{"compound": "LuNiC2", "space_group": "Amm2", "method": "vdW-DF-cx", "cell length a [Å]": 3.416, "b lattice parameter [Å]": 4.464, "lattice constant c [Å]": 5.915, "experiment": "a = 3.451, b = 4.479, c = 5.986 Å (single crystal, 298 K, single-crystal XRD, on the paper's own axes)"}
{"compound": "cubic KTaO3", "method": "HSE06", "maximum Gamma-point phonon wavenumber with the LO-TO correction [cm⁻¹]": 806}
{"compound": "Ag2In2GeSe6", "space_group": "Cc", "method": "revPBE", "cell volume per atom [Å3/atom]": 29.2, "experiment": "volume = 25.76 Å³/atom (diffraction)"}
{"compound": "Cs2CO3", "space_group": "P21/c", "method": "r2SCAN+D4", "formation energy [eV/atom]": -1.90, "experiment": "formation enthalpy = -1.965 eV/atom (298 K)"}
{"compound": "perovskite YTiO3", "space_group": "Pnma", "method": "LDA", "cell volume per atom [Å3/atom]": 10.9, "experiment": "volume = 11.55 Å³/atom (293 K, diffraction)"}
{"compound": "orthorhombic WTe2", "method": "HSE06+D3", "computed band gap [eV]": 0.00, "experiment": "WTe2 (Pmn21): band gap = 0.07 eV (nanostructure, 1 layer, micro-focus laser ARPES at 30-40 K)"}
{"compound": "CaIrO3", "space_group": "Cmcm", "method": "MS2", "spin magnetic moment μ_S on the iridium atom [Bohr magnetons]": 0.41}
{"compound": "chalcopyrite CuAlTe2", "method": "r2SCAN", "cell length a [Å]": 6.060, "lattice constant c [Å]": 12.006, "experiment": "a = 5.976, c = 11.8 Å (chalcopyrite, 298 K)"}